Computed values

Pt-Al compound Pt8Al21 (I4_1/a); r2SCAN meta-GGA; N(E) within ~0.4 eV of EF: 0.191 states/eV per atom
TaRuCu2 (I4/mmm), (100) surface, 9.1 Å film; r2SCAN meta-GGA; workfunction: 4.5 eV
PbAl2TiO6 (lead aluminum titanium oxide) (C2/c), (001) face, 8.3 Å thin film; vdW-DF-C09; CBM depth below vacuum: 3.6 eV
YRu4As6P6 (R-3); DFT-LDA; N(E) within ~0.4 eV of EF: 0.268 states/eV per atom
Co6Ga5Ge (cobalt gallium germanide) (Cmmm), neutral point defect Vac(Co) (next to 6 Co, 7 Ga and 1 Ge), 36-atom simulation cell, with respect to the elemental phases; r2SCAN meta-GGA; formation energy: 0.1 eV
MgWO4 (C2/c), sheet, 1 layer; vdW-DF-cx; theoretical bandgap: 4.2 eV; vs measured: bulk MgWO4 (P2/c): band gap 4.95 eV (77 K, excitation threshold of thermally stimulated luminescence)
In2Ga2PAs3 (Pm), neutral point defect Vac(In) (next to 3 As and 1 P), supercell size: 32 atoms; HSE06 hybrid DFT; theoretical width of the largest electronic gap close to EF: 0.468 eV; theoretical HOMO-LUMO energy gap ΔEHL: 0.000 eV
Gd-Cu-In compound GdCu2In, (110)-cut slab, approximately 9 Å thick; DFT (PBEsol); unit cell dimension a: 4.647 Å; lattice constant b: 6.572 Å; average nearest-neighbor distance ⟨dNN⟩: 2.753 Å; z_max − z_min of the atomic positions: 7.545 Å
Cr4Ru8Be3Sn (Pm-3m); r2SCAN meta-GGA; element-resolved orbital moment for the most magnetic element: -0.005 μB; enthalpy of mixing ΔH_mix from the Fm-3m end members CrRu2Sn and CrRu2Be: 67.42 meV/atom; Poisson's ratio (Hill): 0.306; longitudinal wave velocity of the polycrystalline aggregate: 6.285 km/s; polycrystalline shear wave velocity: 3.321 km/s; Debye temperature ΘD from the average sound velocity: 474.7 K
RbCu4Se3 (P4/mmm), Au substituting for Cu, 1 in 16; DFT-LDA (remark: doubtful: it includes the strain energy of another functional's geometry); ΔE_sub: 0.7 eV
Ta4V2C3 (tantalum vanadium carbide) (P3m1), point defect Hf(Ta) (site 3 of 4), sublattice concentration 1/16; HISS; N(E) within ~0.4 eV of EF: 0.242 states/eV per atom
CsRbZn2P2 (cesium rubidium zinc phosphide) (P-3m1), (11-20) face, 10.2 Å thin film; HISS; theoretical bandgap: 2.1 eV
BaRh2B2 (barium rhodium boride) (I4/mmm), (101) face, 7.3 Å thin film; DFT (PBEsol) (remark: doubtful); N(E) within ~0.2 eV of EF: 0.380 states/eV per atom
Ti3InN (titanium indium nitride) (R-3m), point defect S(N), sublattice concentration 1/7; r2SCAN+rVV10; largest local spin magnetic moment μ_spin: 0.396 μB
CeNbO4 (cerium niobium oxide) (I4_1/a); PBEsol+SOC; theoretical bandgap: 0.0 eV; vs measured: CeNbO4 (monoclinic fergusonite, C2/c): band gap 3.25 eV (powder, 300 K, diffuse reflectance)
Sc4Sb3Te (Cmmm), In substituting for Sc (next to 5 Sb and 1 Te), 1 in 16; r2SCAN meta-GGA; unit cell dimension a: 8.374 Å; lattice constant b: 11.82 Å; lattice parameter c: 4.185 Å; avg. dopant–NN distance (6 neighbors): 3.024 Å; volume change per atom: 1.695 %